Simulation summary

When RbNaCoO₃ (C2/c, No. 15) is calculated with Boltzmann equation in r2SCAN+U, the wave-like tunneling fraction of the lattice thermal conductivity at 300 K from the Boltzmann transport equation with r2SCAN+U is 6.15 % and the mean relative phonon linewidth at 300 K (BTE, r2SCAN+U) is 2.56 %. When TbAgOSe (P4/nmm) is calculated with r2SCAN meta-GGA (remark: 4f moments left out), the magnetization M is 0.00 μ_B/atom. We ran HSE06 hybrid DFT on lead orthostannate (Pb₂SnO₄) (P4₂/mbc, No. 135) and found that its magnetization M is 0.00 μ_B/atom. We ran HSE06 hybrid DFT on Sb₂AsS₂ (C2/m, No. 12) (carriers: electrons) and found that its smallest vertical energy difference, up to 5 eV, between the electron band and the next band near the conduction band edge in HSE06 is 0.42 eV. We ran r2SCAN+rVV10 on LiIn₃Sb₂Te₂ (P-4m2, No. 115) and found that its shear modulus G is 16 GPa and its E is 42 GPa. We ran DD-r2SCANH with spin-orbit coupling on K₂ZnTe₂ (Ibam, No. 72) and found that its computed band gap is 3.32 eV. When it is measured, the band gap is 3.0 eV (powder, optical). We ran HSE06, on the structure from r2SCAN, of the electrons alone, at long wavelengths on Al₂CS (I-42d, No. 122) and found that its HSE06 refractive index is 2.423 and its birefringence at the HSE06 level is 0.060. When Ga₂Al₂GeO₈ (C2/m, No. 12) is calculated with r2SCAN meta-GGA, the formation enthalpy is -2.50 eV per atom. When I-phase copper(I) tetrathiomolybdate is calculated with r2SCAN+rVV10, the ρ is 4.02 g/cm³, the energy above the lowest-energy combination of other phases is 69 meV per atom and the cohesive energy per atom is 4.32 eV per atom. When dipotassium sulfite (K₂SO₃) (P-3m1, No. 164) is calculated with r2SCAN+rVV10, the bulk elastic modulus is 37 GPa. When TaW₃ (Immm, No. 71) is calculated with r2SCAN meta-GGA, the ρ is 18.62 g/cm³, the energy above the lowest-energy combination of other phases is 5 meV per atom, the cohesive energy per atom is 8.06 eV per atom and the total DOS at the Fermi energy is 0.34 per eV per atom. When the (10-12) Ti₄SnN₃ surface (P6₃/mmc, No. 194) is calculated with r2SCAN meta-GGA, the surface energy per unit area is 1.62 J/m2. We ran HSE06 hybrid DFT on ilmenite-type zinc metatitanate and found that its magnetization M is 0.00 μ_B/atom. We ran HSE06 hybrid DFT on RuAl3 (P42/mnm) and found that its κL along a at 300 K (HSE06, BTE) is 9.65 W/mK, its lattice thermal conductivity along the b axis at 300 K from the Boltzmann transport equation with HSE06 is 9.65 W/mK, its lattice part of the thermal conductivity parallel to c at 300 K (Boltzmann transport theory, HSE06 hybrid DFT) is 7.50 W/mK, its phonon MFP at 50% of cumulative κL at 300 K from the HSE06 Boltzmann transport equation is 66.3 nm, its mean phonon thermal conductivity κph at 300 K for isotopically pure material (Boltzmann transport, HSE06) is 9.06 W/mK and its four-phonon scattering fraction for heat-carrying phonons at 300 K (BTE, HSE06) is 3.6 %. We ran r2SCAN meta-GGA on Li₃AlMo₂O₆(AsO₄)₂ (P-1, No. 2) and found that its shear modulus G is 48 GPa and its E is 122 GPa. When V₂FeB₂ (P4/mbm, No. 127) (gap: HSE06) is calculated with Meep, on r2SCAN, the two-pitch best-focus delta of the mask is 8.1 nm and the contrast for dense lines and spaces on the mask is 94.1 %. When Sc3AgO (P4/mbm) (no spin) is calculated with r2SCAN meta-GGA, the cell volume per atom is 16.9 Å³/atom. We ran r2SCAN meta-GGA on Pd₂InTe (P2₁/c, No. 14) and found that its cell volume per atom is 21.0 Å³/atom. We ran HSE06 hybrid DFT on Zn₄Ge₂O₇(O₃) (Imm2, No. 44) and found that its computed band gap is 3.62 eV. We ran r2SCAN meta-GGA on ScHfSi2 (Amm2) and found that its bulk elastic modulus is 132 GPa. We ran HSE06+D3 on calcium hydroxide chloride (Ca(OH)Cl) (P6₃mc, No. 186) and found that its computed band gap is 7.05 eV. When Zr6CuO (P-1) is calculated with r2SCAN, with independent particles, the extinction coefficient κ of the film at a wavelength of 193 nm is 1.98, the thin-film refractive index (n) at λ = 193 nm is 1.14 and the thickness needed to block 193 nm light to OD 3 is 56 nm. We ran r2SCAN+U on orthorhombic manganese(II) orthovanadate and found that its shear modulus G is 50 GPa and its E is 132 GPa. We ran r2SCAN meta-GGA on Sr₉Sn₃O₂ (P-3m1, No. 164) and found that its cell volume per atom is 30.6 Å³/atom. When the (31-1) Pt₈Si₂B surface (C2/m, No. 12) is calculated with r2SCAN meta-GGA, the surface energy per unit area is 1.62 J/m2. When TiO(SO4) (C2/c) is calculated with r2SCAN meta-GGA, the cell volume per atom is 12.0 Å³/atom. As measured, TiO(SO4) (Pnma) has a volume of 12.95 Å³/atom (298 K, diffraction). When TlZn₃GaO₆ (R3m, No. 160) is calculated with HSE06 hybrid DFT, the computed band gap is 2.03 eV. We ran r2SCAN+rVV10 on the (001) ordered Mg₀.₂₅Cd₀.₂₅Zn₀.₅Te surface (I-4, No. 82) and found that its surface energy per unit area is 0.51 J/m2. We ran HSE06 hybrid DFT on Zn₃Ti₂O₇ (Cmc2₁, No. 36) and found that its magnetization M is 0.00 μ_B/atom. We ran r2SCAN meta-GGA on K2PbO3 (Cmc21) and found that its ρ is 4.98 g/cm³, its energy above the lowest-energy combination of other phases is 29 meV per atom and its cohesive energy per atom is 3.55 eV per atom. We ran r2SCAN+rVV10 on ordered Bi₂Te₂.₅S₀.₅ (Cm, No. 8) and found that its ε(0) is 84.2. When ZrSn₂ (Fddd, No. 70) is calculated with r2SCAN meta-GGA, the cell volume per atom is 22.8 Å³/atom.